Computed values

YSeO3F (space group P21/c) | optB86b-vdW (remark: doubtful: it includes the strain energy of another functional's geometry) | ΔE_f -2.6 eV per atom
Ba3Pt7Sn2 (space group C2/m) | r²SCAN | a-axis length 10.15 Å | cell length b 5.858 Å | lattice constant c 9.440 Å
CGa2Ti6 (space group P-62m), titanium-site zirconium (14-fold site), 1 in every 18 substituted | r²SCAN | DOS within ~0.4 eV of E_F 0.782 states/eV per atom
antifluorite Mg2Ge (space group Fm-3m) | PET-OMat-S (machine-learned potential) | ΔE_f -0.3 eV per atom [measured: formation enthalpy -115 kJ/mol, or -0.399 eV/atom (CaF2 type (C1), 298 K)]
MoO11Ta2W (space group R3m) | TPSS (remark: doubtful) | harmonic average of the effective mass of holes over crystal directions 2.237 m_e
InGaAlAs3 (space group P3m1), (11-20) surface, 8.2 Å film | GGA-PBEsol | γ_surf 0.6 J/m^2
BaGe2Ru2 (space group Fddd) | r2SCAN+SOC (remark: doubtful: it includes the strain energy of another functional's geometry) | ΔE_f -0.5 eV per atom
Bi5Sb7, (010)-oriented slab, ~13 Å thick ({11-20} of the parent hexagonal lattice) | r²SCAN | conduction band minimum below the vacuum level 4.1 eV
(100)-oriented GaTiZnZr surface (space group I-4m2), film thickness 4.1 Å | r2SCAN+D3(BJ)-ATM | vacuum work function 3.7 eV
BiIn6S12Sb (space group Pm) | PET-OMAD-S (machine-learned potential) | incompressibility 31 GPa
S3SnZr (space group Pnma) | rVV10 | computed widest band gap in the vicinity of the Fermi level 1.026 eV | computed ε(lowest unoccupied) − ε(highest occupied) 1.026 eV [measured: band gap 1.16 eV (powder, optical measurement)]
BaIr (space group P63/mmc) | vdW-DF3-opt2 (remark: doubtful: it includes the strain energy of another functional's geometry) | ΔE_f -0.2 eV per atom